First-principles data

perovskite SrHfO3, (001) film at -2% biaxial strain, space group P21/m, pseudocubic axes a ≤ b, single domain at 0 K and fixed strain by r²SCAN+rVV10 with PBEsol's Born charges and ε∞ (remark: not checked against measurements) → average static dielectric constant 26.7, static εr perpendicular to the film surface 32.7, static dielectric constant along a 23.6, static εr along b 23.8, static εr along c 32.7
CH₂NH₂* fragmentation step giving CH₂* + NH₂* on an Ir(111) slab by optB88-vdW//rev-vdW-DF2 (remark: the same calculation in rev-vdW-DF2 missed its lab check) → energy barrier for the surface reaction from the adsorbed initial state 1.86 eV
amorphous In-Zn oxide (In:Zn = 1:5), O atom (neighbours Zn at 1.91 Å (which has 4 O), Zn at 2.00 Å (4 O), Zn at 2.01 Å (4 O), Zn at 2.05 Å (4 O)), defect-free, quenched sample 2 by r²SCAN ΔSCF (remark: not checked against measurements; a learned potential made the glass) → core-electron binding energy shift ΔCEBE of O 1s from the O mean in the defect-free film -0.21 eV
gaseous CCl3O⁻, singlet, anion of: trichloromethoxy radical by ωB97X-D3(BJ) → R_C–Cl 1.914 Å, internuclear separation R(C–O) 1.196 Å
P42/nmc tetragonal Hf₀.₅Zr₀.₅O₂, Sr on 6.25% of cation sites, compensating O vacancies on 3.12% of O sites, fully relaxed, single Hf₁₅Zr₁₅Sr₂O₆₂ SQS by r²SCAN+rVV10 (remark: not checked against measurements; the tetragonal cell is distorted, and is tetragonal only on average) → Hill-averaged bulk modulus 210 GPa, G_VRH 83 GPa
Cl* + Si₂H₆* → HCl* + SiH₃SiH₂* on Si-terminated tetragonal MoSi₂(112) by harmonic transition-state theory on r²SCAN+rVV10//rev-vdW-DF2 (remark: the same calculation in rev-vdW-DF2 missed its lab check on barriers) → 200 °C forward rate constant per site at unit coverages, log10(k/s⁻¹) -3.0, 300 °C forward rate constant per site at unit coverages, log10(k/s⁻¹) -0.4, 400 °C forward rate constant per site at unit coverages, log10(k/s⁻¹) 1.5, log10 of the site-normalized backward rate constant in s⁻¹ at unit coverages, 300 °C 4.5
Si-Si bond cleavage in SiH₂(OH)-SiH₂OH (a cluster model of silicon) by OH⁻ in aqueous solution, 3 additional explicit H₂O, etchant at 1 mol L⁻¹, alternative pathway (associative) rather than the lowest found by ωB97M-V/SMD//B3LYP-D4 (remark: this method missed its lab check) → Gibbs energy of activation at 25 °C taken as the largest increase from the reactants or any preceding minimum 49.4 kJ mol⁻¹
zinc-blende GaP in F-43m, Al on Ga's site, neutral by HSE06 (partly with r²SCAN force constants) + T-matrix and Boltzmann transport (remark: the same calculation in r2SCAN missed its lab check) → κ_lat(300 K) at a defect concentration of 1×10¹⁷ cm⁻³ 114 W/m·K, lattice thermal conductivity at room temperature for a defect concentration of 1 × 10¹⁸ cm⁻³ 113 W/m·K, κ_lat(300 K) at a defect concentration of 1×10¹⁹ cm⁻³ 109 W/m·K, lattice thermal conductivity (LTC) with 1 × 10^20 defects/cm^3 at room temperature 83.2 W/m·K, lattice thermal conductivity κL (300 K, 1e21 defects/cm³) 36.8 W/m·K
thermal ALD of RuSi on Ru/Si-terminated CsCl-type RuSi(110) from Ru(chd)(CO)3, then Si3H8, doses: 10 Pa for 2 s then 100 Pa for 10 s, with 5 s purges, chd: 1,3-cyclohexadiene by a mean-field microkinetic model on r²SCAN+rVV10//rev-vdW-DF2 (worse than guessing on published processes) (remark: this model missed its lab check; growth from the precursor alone may be false; the model has no sink for the precursor's carbon, so any that stays limits growth; unlimited, CVD-like growth from an endless supply of gas, off the film's composition, with solid C favoured) → net Ru growth per cycle at 400 °C 0.46 atoms/nm², net Si growth per cycle at 400 °C 0.69 atoms/nm²
isolated Sc⁰–Re⁰ atom pair, lowest-energy state found, with respect to the isolated atoms by scalar-relativistic PBE0 (remark: not checked against measurements) → interatomic potential at 0.7 Å 642.3 eV, interatomic potential at 0.8 Å 371.6 eV, interatomic potential at 0.9 Å 218.3 eV
glassy InGaZnO₄, O atom (bonded to 1 In, 1 Ga and 2 Zn; to 1 In, 1 Ga and 1 Zn without the defect; 3.35 Å from the defect) at interstitial H (charge -1; as a hydroxyl; nearest metals Zn at 2.4 Å, In at 2.6 Å, In at 2.6 Å, Zn at 2.8 Å and In at 3.2 Å) by DFT-r2SCAN (remark: not checked against measurements; a learned potential made the glass; it may ionize in a larger cell; metals trap two of the electrons, and in HSE06 such forms are almost never as stable as charge +1; includes a lasting rearrangement of the glass; without the cell's charged background, about 0.2 eV higher per unit of positive charge; with the core hole its sign may differ) → initial-state O 1s binding energy relative to the average for oxygen in the defect-free film -0.05 eV, initial-state O 1s core-level binding energy shift relative to the same atom in the defect-free structure 0.14 eV
Ru₄Al₃B₂ in No. 123, r2SCAN lattice parameters and atomic positions by r²SCAN + spin-orbit coupling + Boltzmann transport with a constant relaxation time (remark: the same calculation in r2SCAN missed its lab check on Hall coefficients for a constant mean free path; the mean Hall coefficient's sign depends on the scattering that is assumed; so anisotropic that a polycrystal's value can lie far from the mean) → ordinary low-field Hall coefficient RH for B ∥ a at 295 K (negative for electrons) 2.46 ×10⁻¹⁰ m³/C, ordinary weak-field Hall coefficient at 295 K with the field along the c axis (negative for electron-like carriers) 1.93 ×10⁻¹⁰ m³/C, orientation-averaged normal Hall coefficient at 295 K (low field, negative for n-type conduction) 2.28 ×10⁻¹⁰ m³/C
wurtzite Al0.67Sc0.33N with Hf on 12.5% of the cation sites and compensating vacancies on 4.17% of the cation sites, stress-free, one quasi-random Al24Sc16Hf6N48 cell by DFT (LDA) (remark: the same calculation in r2SCAN+rVV10 missed its lab check; functionals disagree widely) → thickness-extensional coupling factor squared, k_t² 40.0 %
glassy In₂O₃, O atom (bonded to 4 In at 2.12 to 2.24 Å), melt-quench model no. 3, without defects by LAK on r²SCAN geometries (remark: such values missed their lab check; a learned potential made the glass) → ¹⁷O quadrupole coupling constant (C_Q) 2.30 MHz
elementary step SiFI₃* → SiI₃* + F* at the Ni/Si-terminated (111) surface of NiSi by RPBE//rev-vdW-DF2 (remark: not checked against measurements) → ΔE_rxn (species adsorbed separately) -1.34 eV
Al-terminated NiAl(100) with one Ni atom 4.3 Å below the surface replaced by Ge by rev-vdW-DF2 (remark: run without spin, though it may be magnetic) → signed vertical distance of Ge above the clean slab's top atoms -4.11 Å, shift of Ge from its lattice site 0.19 Å, Ge–Ni NN distance 2.54 Å, Ge–Al NN distance 2.63 Å, Bader charge on Ge -1.30 e, maximum host-atom displacement 0.33 Å
SiMe3Cl adsorbed on bare α-MoO3(010), undissociated, 0.77 molecules/nm² by ωB97M-V//r²SCAN+rVV10 (remark: not checked against measurements; at best metastable, as a reacted form is lower in r2SCAN+rVV10) → ΔE_ads (negative means binding) -0.37 eV
monoclinic ZrO₂ in No. 14, native oxygen interstitial, charge -1, spin 1/2, about C1 symmetry, nucleus: Zr with 8 O at 2.08 to 2.33 Å, 2.11 Å from the atom with the most spin by DD-PBE0 on HSE06 geometries (remark: this charge is never the stable one; the isotropic part lacks core polarization) → Zr-91 spin-dipolar hyperfine constant A_dip (A∥ = A_iso + 2A_dip) 0.34 MHz
VSi₂(20-21) in No. 180, outer planes as cut: VSi2/Si/VSi/VSi2 at depths of 0.0/0.6/0.7/1.3 Å by RPBE//rev-vdW-DF2 (remark: not checked against measurements) → workfunction 4.01 eV [measured: VSi2 (P6422): work function = 4.63 eV (photoemission in ultrahigh vacuum)]
porous organosilica glass (SiCOH) with Me/Si = 2/3 (simulation cell: Si₂₇C₁₈O₄₅H₅₄), reaction Si-O + HF → Si-F + H-O of one molecule with one Si-O bond, one typical bond, r = 1.62 Å, θ(Si–O–Si) = 139°, nearest neighbors of attacked Si: 3 O and 1 C, of leaving O: 2 Si by PBE0-D3(BJ) on r²SCAN+rVV10 geometries (remark: the same calculation in r2SCAN+rVV10 missed its lab check on reaction energies; the glass is a bond-switching model) → ΔEr with respect to the isolated gas molecule and the empty glass host (exothermic if < 0) -0.25 eV
amorphous In-Ga-Zn-O (In:Ga:Zn = 5:1:3), Zn atom (bonded to 4 O; 3.82 Å from the defect) at interstitial H (charge -1; as H on metal; nearest metals In at 1.8 Å, In at 2.3 Å, In at 2.4 Å, Zn at 2.7 Å and In at 3.4 Å) by HSE06 on r²SCAN geometries (remark: such values missed their lab check; a learned potential made the glass; usually not the lowest form at this charge; includes a lasting rearrangement of the glass) → nuclear quadrupole coupling constant C_Q of ⁶⁷Zn 18.4 MHz
Au in No. 225, freestanding 4.05-nm-thick (111)-oriented thin film, d = 17 ML, current parallel to [10-1], T = 300 K by RPBE on rescaled r²SCAN geometries (remark: not checked against measurements) → ballistic conductance per width G/W at -0.2 eV relative to the Fermi level 44.7 G₀/nm, ballistic conductance per width G/W at -0.1 eV relative to the Fermi level 45.1 G₀/nm, ballistic conductance per width G/W at +0.1 eV relative to the Fermi level 46.2 G₀/nm, ballistic conductance per width G/W at +0.2 eV relative to the Fermi level 46.6 G₀/nm
rutile NbO2 in P42/mnm, r2SCAN structure by r²SCAN + spin-orbit coupling (remark: the lattice has imaginary phonons at 295 K in one or more functionals) → ballistic-limit conductance per cross-sectional area, current crossing the (001) plane 0.926 ×10¹⁵ S/m², ballistic-limit conductance per cross-sectional area, current crossing the (100) plane 0.440 ×10¹⁵ S/m², ballistic-limit conductance per cross-sectional area, current crossing the (110) plane 0.423 ×10¹⁵ S/m², ballistic-limit conductance per cross-sectional area, current crossing the (101) plane 0.857 ×10¹⁵ S/m², ballistic-limit conductance per cross-sectional area, current crossing the (111) plane 0.807 ×10¹⁵ S/m²
amorphous Al2O3 with 7.2 OH per nm², reaction Mo(CO)6 → Mo(CO)5* + CO at a full inhibitor layer of 1,3-dimethylimidazol-2-ylidene (bound by IMe → IMe*; 0.9 per nm²), 1.11 nm² cell, gas at 10 Pa by transition-state theory on rev-vdW-DF2//r²SCAN+rVV10 (remark: not checked against measurements; one patch of a glass that a learned potential made; the slab has a lower form; with estimated vibrations) → Arrhenius parameter Ea for the rate constant from the adsorbed state at 250 °C 1.08 eV, log10 of the forward rate constant from the adsorbed state (s⁻¹) at 250 °C 2.2, base-10 logarithm of the reverse rate coefficient in s⁻¹ at 250 °C 7.0, log10 of the reaction probability at 250 °C -8.7